With SCAN, we obtain for Sr2CaTe3 (P-3m1) a mean atomic volume of 35.9 Å^3/atom. Calculations on hexagonal LiICl2 (P6_3/mmc, No. 194) with PBEsol yield a mean atomic volume of 26.4 Å^3/atom. With LDA, we obtain for orthorhombic ordered GeSe0.5S0.5 (Pmc2_1, No. 26) (remark: doubtful: it relaxed to a cell whose proportions differ from the given one's by over 8%) a mean atomic volume of 20.2 Å^3/atom. Calculations on orthorhombic Br3F (Cmc2_1, No. 36) with SevenNet-0+D3(BJ) (machine-learned potential) yield a mean atomic volume of 27.9 Å^3/atom. With SevenNet-0 (machine-learned potential), we obtain for tetragonal HfV2InC (P4/mmm, No. 123) a mean atomic volume of 14.9 Å^3/atom. With LDA, we obtain for rhombohedral ZrGe2N4 (R3m, No. 160) a mean atomic volume of 11.1 Å^3/atom. Calculations on orthorhombic CdCu2O3 (Pmmn, No. 59) with MACE-MPA-0 (machine-learned potential) yield a mean atomic volume of 12.7 Å^3/atom. Calculations on rhombohedral CuGaW2O6 (R3, No. 146) ((0001)-plane biaxial strain: -0.8%) with HISS yield a mean atomic volume of 10.3 Å^3/atom. Calculations on orthorhombic La3Y3MgIn2Al3 (Imm2, No. 44) with HSE06 yield a mean atomic volume of 27.1 Å^3/atom. With LDA, we obtain for orthorhombic In3AlAs2Sb2 (Fmm2, No. 42) a mean atomic volume of 28.8 Å^3/atom. Calculations on cyclohexasulfur (S) (1 GPa) with rVV10 yield a mean atomic volume of 22.0 Å^3/atom. Experiment gives S (R-3) at ambient pressure a volume of 23.56 Å³/atom (183 K, diffraction). With r²SCAN+SOC, we obtain for Hg3ZnSeTe3 (Pmm2) a mean atomic volume of 31.9 Å^3/atom. With B3PW91, we obtain for rhombohedral Cs3SbTe3 (R3m, No. 160) a mean atomic volume of 50.6 Å^3/atom. Calculations on tetragonal SrAl2Te4 (I422, No. 97) ((001)-plane biaxial strain: -0.75%) with r²SCAN yield a mean atomic volume of 33.5 Å^3/atom. Calculations on tetragonal CdHg2ZnTe4 (P-4m2, No. 115) with LDA yield a mean atomic volume of 32.1 Å^3/atom. Calculations on cubic LiScPtSn (F-43m, No. 216) ((001)-plane biaxial strain: +3%) with PBEsol yield a mean atomic volume of 17.2 Å^3/atom.